DFT results

## rhombohedral ZnHgSeTe in No. 160, (10$\bar{1}$0) biaxial strain, ε = -3%
DFT-PBEsol results
c: 20.70 Å
density: 7.118 g/cm3
mean nearest-neighbor separation: 2.559 Å
shortest Se–neighbor distance in the first coordination shell: 2.520 Å
maximum distance from Se to its first-shell neighbors: 2.604 Å
strain component in the direction normal to (10$\bar{1}$0): 3.352 %

## L10 AuCu in P4/mmm
DFT-PBEsol results
c: 3.565 Å
density: 15.22 g/cm3
mean nearest-neighbor separation: 2.677 Å
measured: a = 2.8, c = 3.67 Å (diffraction); AuCu (tetra-auricupride, P4/mmm): density 15.03 g/cm³

## Nb5N6 in P63/mcm, +1.2% uniaxial strain along [11-20]
DFT-PBEsol results
c: 10.28 Å
density: 7.563 g/cm3
mean nearest-neighbor separation: 2.136 Å
shortest Nb–neighbor distance in the first coordination shell: 2.123 Å
maximum distance from Nb to its first-shell neighbors: 2.191 Å
average transverse strain: -0.302 %
measured: unstrained Nb5N6 (P63/mcm): a = 5.193, c = 10.38 Å (diffraction)

## rhombohedral In$_{5}$P$_{4}$Sb in No. 160, (11$\bar{2}$0) biaxial strain, ε = -1%
DFT-PBEsol results
c: 51.69 Å
density: 5.076 g/cm3
mean nearest-neighbor separation: 2.554 Å
shortest Sb–neighbor distance in the first coordination shell: 2.715 Å
maximum distance from Sb to its first-shell neighbors: 2.795 Å
strain component in the direction normal to (11$\bar{2}$0): 0.860 %

## hexagonal CdMgC$_{12}$ in No. 191
DFT-PBEsol results
remark: doubtful
c: 10.38 Å
mean Mg-site bond distance (CN = 12): 2.354 Å

## kesterite CNTSe, (110) biaxial strain, ε = +1.5%
DFT-PBEsol results
c: 11.36 Å
density: 5.932 g/cm3
mean nearest-neighbor separation: 2.359 Å
shortest Sn–neighbor distance in the first coordination shell: 2.613 Å
maximum distance from Sn to its first-shell neighbors: 2.636 Å
strain component in the direction normal to (110): -1.824 %
measured: unstrained Cu2NiSnSe4 (I-4): a = 5.665, c = 11.34 Å (powder X-ray diffraction)

## tetragonal Ga$_{3}$Te$_{2}$S in No. 139, under 3 GPa
DFT (r2SCAN) results
remark: doubtful
c: 17.32 Å

## tetragonal RuHfSr$_{2}$O$_{6}$ in No. 87, +1.6% axial strain in the [100] direction
DFT-PBEsol results
c: 8.018 Å
density: 7.167 g/cm3
mean nearest-neighbor separation: 2.112 Å
shortest Hf–neighbor distance in the first coordination shell: 2.039 Å
maximum distance from Hf to its first-shell neighbors: 2.053 Å
average transverse strain: -0.452 %

## trigonal Ga$_{2}$NAs in No. 156, (10$\bar{1}$0) biaxial strain, ε = -0.5%
DFT-PBE results
c: 6.067 Å
density: 5.482 g/cm3
mean nearest-neighbor separation: 2.112 Å
shortest Ga–neighbor distance in the first coordination shell: 1.967 Å
maximum distance from Ga to its first-shell neighbors: 2.169 Å
strain component in the direction normal to (10$\bar{1}$0): 0.423 %

## trigonal MoWN$_{2}$ in No. 164, (10$\bar{1}$0) biaxial strain, ε = +1.6%
DFT-PBE results
c: 5.844 Å
density: 12.31 g/cm3
mean nearest-neighbor separation: 2.200 Å
shortest Mo–neighbor distance in the first coordination shell: 2.207 Å
maximum distance from Mo to its first-shell neighbors: 2.216 Å
strain component in the direction normal to (10$\bar{1}$0): -1.058 %

## hexagonal GaTlSSe in No. 187, +1% axial strain in the [11$\bar{2}$0] direction
rVV10 results
c: 16.23 Å
density: 5.863 g/cm3
mean nearest-neighbor separation: 2.588 Å
shortest Ga–neighbor distance in the first coordination shell: 2.454 Å
maximum distance from Ga to its first-shell neighbors: 2.497 Å
average transverse strain: -0.299 %

## rhombohedral silver chromium disulfide in No. 160, -1.5% axial strain in the [1$\bar{1}$00] direction
DFT-PBEsol results
c: 20.08 Å
density: 5.374 g/cm3
mean nearest-neighbor separation: 2.366 Å
shortest S–neighbor distance in the first coordination shell: 2.343 Å
maximum distance from S to its first-shell neighbors: 2.647 Å
average transverse strain: 0.419 %
measured: unstrained AgCrS2 (trigonal layered R3m): a = 3.499, c = 20.549 Å (ceramic, 300 K, powder XRD)